First-principles data

- monoclinic Hg10SSe8Te (space group Cm): DFT (PBE) computed VBM–CBM gap 0.00 eV
- A15 Mo3Pt (space group Pm-3n): DFT (PBE) softest optical mode frequency at q = 0 (negative if unstable) 90.51 1/cm
- hexagonal HfSiC2 (space group P63mc), (0001)-plane biaxial strain: +1%: DFT (PBE) unit cell dimension a 3.342 Å, c-axis lattice parameter 11.12 Å, crystallographic density Dx 7.119 g/cm³, mean distance to the closest neighbouring atom 1.982 Å, minimum first-shell distance around C 1.900 Å, first-shell C bond distance (max.) 2.216 Å
- monoclinic Co2Ag3Ru (space group P2/m): PET-OMat-S (machine-learned potential) (remark: without LO-TO splitting) highest optical phonon frequency at Γ 225 1/cm
- cubic VNiSi (space group F-43m): DFT (r2SCAN) atomic volume 13.5 Å^3/atom
- rhombohedral La2NiZnS6 (space group R-3), at 2 GPa: BLYP density of states at the Fermi energy 0.385 states/eV per atom
- tetragonal MgO (space group P4/nmm): PBE+D3(BJ) atomic volume 14.9 Å^3/atom; vs experimental value: MgO (Fm-3m): volume 9.31 Å³/atom (296 K, diffraction)
- rhombohedral Zn2Pb2As3P (space group R3m): DFT (PBE) (remark: doubtful: it includes the strain energy of another functional's geometry) heat of formation 0.02 eV/atom
- TiO2 (space group Fm-3m), on the lattice of ZrO2: DFT (r2SCAN) CBM effective mass 1.09 m_e; vs experimental value: unstrained TiO2 (anatase, I41/amd): electron mass 1 m_e (single crystal)
- trigonal Nb4CN3 (space group P-3m1): DFT (PBE) (remark: doubtful: it includes the strain energy of another functional's geometry) ΔE vs. P-6m2 order -63.50 meV per atom
- AgInMo2O8 (space group I-4), at 15 GPa: DFT (PBE) (remark: doubtful) CBM effective mass 0.94 m_e
- W2Mo2S5Te3 (space group Cm), +1.5% biaxial strain in the (010) plane: PET-OMat-S+D3(BJ) (machine-learned potential) strain energy 3.340 meV per atom, mean in-plane normal stress in the tension-positive convention 1.593 GPa
- Ga2CS (space group R-3m): DFT (PBEsol) density of states at the Fermi energy 0.316 states/eV per atom, mean carrier speed at the Fermi energy 6.496 10⁵ m/s
- monoclinic ZrTiV4Si12 (space group P2), shear strain of +0.75% between the [100] and [010] directions: MACE-MPA-0 (machine-learned potential) strain energy 0.279 meV per atom, σ_shear 0.888 GPa
- cubic CoPd (space group Pm-3m): DFT (r2SCAN) density of states within about 0.2 eV of the Fermi energy 0.738 states/eV per atom, mean carrier speed at the Fermi energy 3.999 10⁵ m/s, DOS spin polarization near EF -76.73 %, largest atomic spin magnetic moment 2.183 μB; vs experimental value: CoPd (phase not stated): ordered moment 1.97 μB (for Co, neutron diffraction)
- hexagonal MgSc2SiO6 (space group P-6m2): MACE-MPA-0+D3(BJ) (machine-learned potential) (remark: without LO-TO splitting) highest optical phonon frequency at Γ 1031 1/cm